Computed values

* GaAl4P4As (R3m): HSE06 theoretical direct band gap 2.742 eV
* orthorhombic SrZrO3 (Pnma), (001) surface, film 8.6 angstroms in thickness: HSE06@PBE theoretical direct band gap 5.236 eV
* K2ClBr (P4/mmm), (110) surface, 6.6 Å film: PBE theoretical direct band gap 4.596 eV
* skippenite (Bi2Se2Te) (R-3m), two-dimensional crystal, 1-layer slab: PBE0@PBE theoretical direct band gap 2.515 eV [measured: bulk Bi2Se2Te (alloy, R-3m): band gap 0.25 eV (ARPES at 10-80 K)]
* MgF2 (Pa-3), (001) surface, film 7.4 angstroms in thickness: HSE06@PBE theoretical direct band gap 7.835 eV [measured: bulk MgF2 (P42/mnm): optical gap 11.8 eV (single crystal)]
* HfZrO4 (Pmmn), (010) surface, film 5.4 angstroms in thickness: HSE06@PBE theoretical direct band gap 4.407 eV
* GeSiO4 (P2_1), (001) surface, film 14.1 angstroms in thickness: HSE06@PBE theoretical direct band gap 4.851 eV
* CdHg2S3 (P3m1): HSE06 theoretical direct band gap 0.614 eV
* MgZnSe2, (11-20)-oriented film, t_film ≈ 8 Å, surface ∥ parent {110}_cubic, outermost Se → O: HSE06+D3(BJ)-ATM theoretical direct band gap 2.724 eV
* alpha-PbO (P4/nmm), sheet, 3 layers: PBE0@PBE theoretical direct band gap 3.718 eV [measured: bulk PbO (P4/nmm): smallest direct gap 2.84 eV (300 K, optical absorption)]
* TlGaPAs (R3m), (11-20) surface, 8.3 Å film: HSE06 theoretical direct band gap 1.465 eV
* orthorhombic ZnSiN2 (Pna21), (100) surface, 10.5 Å film: r2SCAN theoretical direct band gap 2.446 eV
* WMoS2Te2 (Cm), two-dimensional crystal, 1-layer slab: HSE06@PBE theoretical direct band gap 1.574 eV
* BiSbSeTe2 (Pm), two-dimensional crystal, 1-layer slab: HSE06 theoretical direct band gap 1.474 eV
* CdI2-type HfS2, two-dimensional crystal, 3-layer: PBE theoretical direct band gap 1.910 eV
* CdI2-type GeI2 (P-3m1), two-dimensional crystal, 4-layer: LDA theoretical direct band gap 1.851 eV [measured: bulk GeI2 (P-3m1): band gap 2.59 eV (optical measurement)]